GaIn3As4 (space group P-3m1) / r2SCAN+D3(BJ) / volume per atom 21.8 Å3/atom
V2RhPt (space group P4/mmm) / HSE06 hybrid DFT / density of states N(E) averaged over approximately EF ± 0.4 eV 0.630 states/eV per atom
Pb4CdSTe4 (space group R-3m) / r2SCAN meta-GGA / volume per atom 31.7 Å3/atom
Mg4ZnS5 (space group R3m) / DFT-LDA / volume per atom 21.6 Å3/atom
Ti2GaB6 (space group R-3m) / PBEsol+DMFT / maximum PM-phase persistent d-shell moment 0.073 μ_B / maximum instantaneous local moment of a d shell 1.565 μ_B / mass enhancement factor 1.093
Pt3Al (space group Fm-3m) / r2SCAN meta-GGA (remark: without LO-TO splitting) / maximum zone-center phonon frequency (no LO-TO splitting) 201 cm^-1
YScV2O8 (space group I-4), (001) biaxial strain, ε = +0.75% / DFT (PBEsol) / volume per atom 11.0 Å3/atom
GaAlNP (space group P222_1) / r2SCAN+rVV10 (remark: doubtful: the average over energy may be far from the value at the Fermi level itself, and can even change the other way) / density of states N(E) averaged over approximately EF ± 0.2 eV 0.048 states/eV per atom
SrHgF4 (space group P4/nmm), superlattice, 2/2 stacking / DFT (PBEsol) / ΔHf -2.69 eV per atom
TaSi (space group I4_1md) / PBEsol+SOC / density of states N(E) averaged over approximately EF ± 0.2 eV 0.792 states/eV per atom / mean Fermi speed 2.390 10⁵ m/s
Lu4S (space group R-3m) / r2SCAN meta-GGA / volume per atom 26.2 Å3/atom
Zn3SeTe2 (space group P3m1) / vdW-DF-cx / electron band mass 0.09 mₑ
Li2WO4 (space group Fd-3m) / DFT (PBEsol) / volume per atom 10.7 Å3/atom [experimental value: Li2WO4 (C2/c): volume 10.36 Å³/atom (diffraction)]
Ta4WMoAg2 (space group Amm2) / PET-OMAD-S (machine-learned potential) / K0 201 GPa
AgCuAl6 (space group P4/mmm) / MACE-MPA-0 (machine-learned potential) / shear modulus (VRH average) 14.97 GPa / modulus of elasticity (Hill average) 42.41 GPa / elastic stiffness c11 101.7 GPa / elastic stiffness c12 85.64 GPa / elastic stiffness c13 66.84 GPa / elastic stiffness c33 122.3 GPa
MgHfCoGa (space group F-43m) / HSE06 hybrid DFT (remark: doubtful: a missing or small moment may come from starting with too little spin, or none) / elastic stiffness c44 75.12 GPa